DFT results

PET-OMat-S (machine-learned potential) predicts that NbNi₂ [Fd3̄m, #227] has a lowest optical phonon frequency at Γ (imaginary shown as negative) of 90.31 1/cm.

PBEsol gives GeSiTi₂Zr₂ [Imma, #74] a ΔHf of -0.83 eV atom⁻¹.

r²SCAN+SOC predicts that C15 TaV₂ [Fd3̄m, #227] (-2% strain applied along the [110] axis) has a volume per atom of 14.8 Å³ per atom. In experiments on unstrained TaV2 (Fd-3m), the volume is 15.29 Å³/atom (diffraction).

optB88-vdW predicts that CuInMg₂Se₄ [Cm, #8] has a volume per atom of 26.5 Å³ per atom.